formula & symmetry & system & method & result & observed \\
\hline
Nb$_{3}$TaO$_{8}$ & C222, No. 21 & external pressure of 16 GPa & r²SCAN & unit-cell edge length a 5.596 Å; cell parameter along the b axis 8.440 Å; c lattice constant 5.605 Å; mass per unit volume 7.372 g cm⁻³; mean NN distance 1.966 Å; shortest O–neighbor distance in the first coordination shell 1.936 Å & - \\
carbon & Fd$\bar{3}$m, No. 227 & external pressure of 8 GPa & GGA-PBEsol & unit-cell edge length a 3.535 Å; mass per unit volume 3.613 g cm⁻³; mean NN distance 1.531 Å; average of the 4 shortest interatomic distances from the C site 1.531 Å & C (diamond, Fd-3m) at ambient pressure: a = 3.567 Å (298 K, natural specimen, X-ray diffraction), density = 3515 kg/m³ (CVD diamond) \\
TaNbP$_{2}$ & Cm, No. 8 & ε$_{biax}$ = -0.8% in the (010) plane & GGA-PBEsol & unit-cell edge length a 11.68 Å; cell parameter along the b axis 3.334 Å; c lattice constant 9.882 Å; mass per unit volume 9.060 g cm⁻³; mean NN distance 2.507 Å; shortest Ta–neighbor distance in the first coordination shell 2.503 Å & - \\
Ba4CaZr5O15 & Cmmm & +2% uniaxial strain along [001] & GGA-PBE & unit-cell edge length a 5.936 Å; cell parameter along the b axis 29.60 Å; c lattice constant 4.294 Å; mass per unit volume 5.659 g cm⁻³; mean NN distance 2.268 Å; shortest Ba–neighbor distance in the first coordination shell 2.923 Å & - \\
Ge$_{2}$Sb$_{2}$STe$_{4}$ & Cm, No. 8 & - & r²SCAN & unit-cell edge length a 13.49 Å; cell parameter along the b axis 5.996 Å; c lattice constant 9.518 Å; mass per unit volume 5.545 g cm⁻³; mean NN distance 2.707 Å; angle between the a and c axes of the conventional cell 133.6 deg & - \\
Mo2Sn3S10 & C2/m & +2.4% uniaxial strain along [010] & rev-vdW-DF2 & unit-cell edge length a 22.17 Å; cell parameter along the b axis 3.562 Å; c lattice constant 8.303 Å; mass per unit volume 4.521 g cm⁻³; mean NN distance 2.512 Å; shortest Sn–neighbor distance in the first coordination shell 2.542 Å & - \\
Si$_{2}$GeO$_{6}$ & C2, No. 5 & - & GGA-PBEsol & unit-cell edge length a 8.664 Å; cell parameter along the b axis 4.929 Å; c lattice constant 5.509 Å; mass per unit volume 3.174 g cm⁻³; mean NN distance 1.639 Å; angle between the a and c axes of the conventional cell 90.64 deg & - \\
Th$_{3}$Tl$_{5}$ & Cmcm, No. 63 & ε$_{biax}$ = +0.5% in the (001) plane & r²SCAN & unit-cell edge length a 10.41 Å; cell parameter along the b axis 8.445 Å; c lattice constant 10.43 Å; mass per unit volume 12.45 g cm⁻³; mean NN distance 3.169 Å; shortest Th–neighbor distance in the first coordination shell 3.147 Å & - \\
Lu$_{3}$Cr$_{2}$Ge$_{3}$ & Cmcm, No. 63 & - & GGA-PBE & unit-cell edge length a 4.163 Å; cell parameter along the b axis 11.00 Å; c lattice constant 13.66 Å & - \\
La$_{3}$Co$_{3}$Sb$_{4}$ & I$\bar{4}$3d, No. 220 & - & GGA-PBE & unit-cell edge length a 9.781 Å & - \\
TaRu$_{2}$Ag & Fm$\bar{3}$m, No. 225 & external pressure of 20 GPa & GGA-PBEsol & unit-cell edge length a 6.085 Å; mass per unit volume 14.48 g cm⁻³; mean NN distance 2.635 Å; shortest Ta–neighbor distance in the first coordination shell 2.635 Å; maximum first-shell bond length around tantalum 2.635 Å; volume change -6.661 % & - \\
CaCu5-type YCo$_{5}$ & - & -0.75% axial strain in the [0001] direction & GGA-PBEsol & unit-cell edge length a 4.838 Å; c lattice constant 3.865 Å; mass per unit volume 8.128 g cm⁻³; mean NN distance 2.453 Å; shortest Y–neighbor distance in the first coordination shell 2.793 Å; maximum first-shell bond length around yttrium 3.096 Å & unstrained YCo5 (P6/mmm): a = 4.951, c = 3.975 Å (diffraction), density = 7.6 g/cm³ (X-ray density) \\
TaNbV$_{2}$O$_{10}$ & Pm, No. 6 & - & GGA-PBE & unit-cell edge length a 4.023 Å; cell parameter along the b axis 3.733 Å; c lattice constant 12.45 Å; mass per unit volume 4.756 g cm⁻³; mean NN distance 1.788 Å; angle between the a and c axes of the conventional cell 90.23 deg & - \\
Sr$_{2}$CaF$_{6}$ & Immm, No. 71 & - & GGA-PBEsol & unit-cell edge length a 3.998 Å; cell parameter along the b axis 5.657 Å; c lattice constant 11.95 Å; mass per unit volume 4.046 g cm⁻³; mean NN distance 2.399 Å; shortest F–neighbor distance in the first coordination shell 2.368 Å & - \\
NdCd & Pm$\bar{3}$m, No. 221 & - & GGA-PBEsol & unit-cell edge length a 3.805 Å; mass per unit volume 7.735 g cm⁻³; mean NN distance 3.295 Å; shortest Cd–neighbor distance in the first coordination shell 3.295 Å; maximum first-shell bond length around cadmium 3.295 Å & a = 3.819 Å (CsCl type, 298 K) \\
FeCoB$_{2}$ & I$\bar{4}$m2, No. 119 & - & GGA-PBE & unit-cell edge length a 2.943 Å; c lattice constant 14.68 Å; mass per unit volume 7.125 g cm⁻³; mean NN distance 1.954 Å; shortest B–neighbor distance in the first coordination shell 1.797 Å; maximum first-shell bond length around boron 1.797 Å & - \\